C11: theory against experiment

cubic perovskite KZnF3
- calculated, PBE0: 132 GPa
- calculated, PBE: 116 GPa
- calculated, r²SCAN: 145 GPa
- calculated, BLYP: 108 GPa
- calculated, optB88-vdW: 134 GPa
- calculated, PET-OMAD-S (machine-learned potential): 134.1 GPa
- calculated, PBEsol: 138.2 GPa
- calculated, HSE06: 131 GPa
- measured: 134.5 GPa

HgTe (F-43m)
- calculated, r²SCAN+D4: 51.9 GPa
- calculated, PBE0: 53.6 GPa
- calculated, r²SCAN: 50.2 GPa
- calculated, optB86b-vdW: 47 GPa
- calculated, PBE: 44 GPa
- calculated, LDA: 58.4 GPa
- calculated, HSE06: 52.6 GPa
- calculated, r²SCAN0: 57.2 GPa
- measured: 54.8 GPa (zincblende, 290 K)
- measured: 53.6 GPa (cubic)

body-centered tetragonal In
- calculated, LDA: 52.57 GPa
- calculated, PBEsol: 49.43 GPa
- calculated, PBE+D3(BJ): 48.83 GPa
- calculated, WC: 43.09 GPa
- calculated, PBE: 41.13 GPa
- calculated, MS2: 69.4 GPa
- calculated, r²SCAN+SOC: 42.99 GPa
- calculated, r²SCAN: 44.51 GPa
- measured: 45.35 GPa (tetragonal, single crystal, 300 K, adiabatic)
- measured: 44.5 GPa (single crystal, 293 K)
- measured: 45.3 GPa (tetragonal, single crystal)
- measured: 45.1 GPa (bct, single crystal, 300 K)

L21 Cu2MnAl
- calculated, r²SCAN: 153 GPa
- measured: 135.3 GPa (bcc, 298 K)
- measured: 136.1 GPa (300 K, sound velocities)

cubic PbZrO3
- calculated, rVV10: 300 GPa
- calculated, LAK: 307.2 GPa
- calculated, r²SCAN: 324 GPa
- calculated, LDA: 352.4 GPa
- calculated, PBE: 294.1 GPa
- calculated, TPSS: 322 GPa
- calculated, PBEsol: 326.6 GPa
- calculated, PET-OMAD-S (machine-learned potential): 313.4 GPa
- measured: 180.3 GPa (cubic perovskite, single crystal, paraelectric phase, softened close to the antiferroelectric transition temperature, Brillouin light scattering)
- measured: 180 GPa (cubic perovskite, single crystal, paraelectric phase, just above Tc, slightly clamped, Brillouin light scattering)
- measured: 212.3 GPa (cubic perovskite, single crystal, paraelectric phase, about 151 K above the antiferroelectric transition, Brillouin light scattering)
- measured: 212 GPa (cubic perovskite, single crystal, paraelectric phase, 151 K above Tc, slightly clamped, Brillouin light scattering)

wurtzite AlN (P63mc)
- calculated, r²SCANh: 417 GPa
- calculated, PBE: 372.9 GPa
- calculated, OFR2: 386 GPa
- calculated, HSE06: 408 GPa
- calculated, r²SCAN: 411.8 GPa
- calculated, PBE0: 408 GPa
- calculated, PBEsol: 380.4 GPa
- calculated, LDA: 393.9 GPa
- measured: 410.5 GPa (single crystal, ultrasonic pulse-echo)
- measured: 411 GPa (wurtzite, single crystal, Brillouin scattering)

gamma-CuI (F-43m)
- calculated, HSE06: 47.9 GPa
- calculated, PBE0: 48.6 GPa
- calculated, r²SCANh: 53.8 GPa
- calculated, PBEsol: 62.02 GPa
- calculated, BLYP: 41.4 GPa
- calculated, r²SCAN: 55.9 GPa
- calculated, GFN1-xTB (tight binding): 66.54 GPa
- calculated, PBE: 49.64 GPa
- measured: 45.1 GPa (sphalerite)

rock-salt NaBr (Fm-3m)
- calculated, PBEsol: 45.95 GPa
- calculated, r²SCAN: 48.1 GPa
- calculated, LDA: 57.67 GPa
- calculated, revTPSS: 41.8 GPa
- calculated, PBE0: 41.4 GPa
- calculated, HSE06: 40.9 GPa
- calculated, optB86b-vdW: 48.6 GPa
- calculated, PBE+D3: 51.8 GPa
- measured: 39.7 GPa (NaCl type, single crystal, 298 K)
- measured: 40 GPa (cubic, single crystal, 298 K)

B1 LiH
- calculated, PBE: 83.04 GPa
- calculated, PBEsol: 91.73 GPa
- calculated, PBE0: 87 GPa
- calculated, PET-OMAD-S (machine-learned potential): 87.12 GPa
- calculated, r²SCAN: 83.3 GPa
- calculated, vdW-DF-cx: 80.8 GPa
- calculated, AM05: 86.1 GPa
- calculated, HSE06: 87.1 GPa
- measured: 63.6 GPa (single crystal, ultrasonic sound velocity)

W (Im-3m)
- calculated, LDA: 570.2 GPa
- calculated, PBEsol: 547.6 GPa
- calculated, r²SCAN: 555.4 GPa
- calculated, r²SCANh: 588 GPa
- calculated, PET-OMat-S (machine-learned potential): 490.4 GPa
- calculated, PBE: 514.3 GPa
- calculated, MS2: 566 GPa
- calculated, PBE0: 597 GPa
- measured: 501 GPa (bcc)

B20 FeSi
- calculated, HSE06: 295 GPa
- calculated, LDA: 438 GPa
- calculated, r²SCAN: 371 GPa
- calculated, PBE: 382.1 GPa
- calculated, PBE0: 308 GPa
- calculated, PBEsol: 417.6 GPa
- calculated, OFR2: 430 GPa
- calculated, PET-OMat-S (machine-learned potential): 380 GPa
- measured: 346.3 GPa (single crystal, 6.5 K, ultrasonic pulse-echo)
- measured: 316.7 GPa (single crystal, 300 K)

beta′-AgZn (Pm-3m)
- calculated, PBE+D3(BJ): 119.7 GPa
- calculated, vdW-DF-C09: 133.8 GPa
- calculated, PBEsol: 123.7 GPa
- calculated, WC: 121.3 GPa
- calculated, CHGNet 0.3.0 (machine-learned potential): 85.66 GPa
- calculated, LDA: 141.3 GPa
- calculated, PBE: 97.69 GPa
- calculated, r²SCAN: 116.7 GPa
- measured: 101.9 GPa (ultrasonic pulse-echo data of Matsuo 1980)

A15 V3Si (Pm-3n)
- calculated, LDA: 246 GPa
- calculated, r²SCAN: 246.8 GPa
- calculated, LAK: 327 GPa
- calculated, optB86b-vdW: 239 GPa
- calculated, PBE: 239 GPa
- calculated, HSE06: 312 GPa
- calculated, PBE+D3: 266 GPa
- calculated, PBEsol: 247.2 GPa
- measured: 287.3 GPa (A15, single crystal, 298 K)
- measured: 233.6 GPa (A15, single crystal, 77 K)

cubic perovskite KMnF3 (Pm-3m)
- calculated, B3LYP: 114 GPa
- calculated, HSE06: 119 GPa
- calculated, r²SCAN+D3: 130 GPa
- calculated, r²SCAN: 126 GPa
- calculated, HSEsol: 132 GPa
- calculated, MS2: 123 GPa
- calculated, PBEsol: 120 GPa
- calculated, LDA: 145 GPa
- measured: 114.6 GPa (perovskite, single crystal, 298 K, Brillouin light scattering)
- measured: 115.3 GPa (perovskite, 293 K, sound velocity)

β-alumina (NaAl11O17)
- calculated, HSE06+D3: 358 GPa
- calculated, PBE+D3: 322 GPa
- calculated, HSE06: 346 GPa
- calculated, PBE0: 346 GPa
- calculated, rev-vdW-DF2: 322 GPa
- calculated, rVV10: 311 GPa
- calculated, AM05: 322 GPa
- calculated, LAK: 350 GPa
- measured: 351 GPa (beta alumina, single crystal, optical interferometry)

cubic perovskite KNbO3
- calculated, HSE06: 436 GPa
- calculated, PBE: 380 GPa
- calculated, revPBE: 357 GPa
- calculated, optB88-vdW: 399 GPa
- calculated, PBE0: 438 GPa
- calculated, SCAN: 427 GPa
- calculated, LDA: 454 GPa
- calculated, r²SCAN: 424 GPa
- measured: 255 GPa (cubic, high-temperature cubic phase)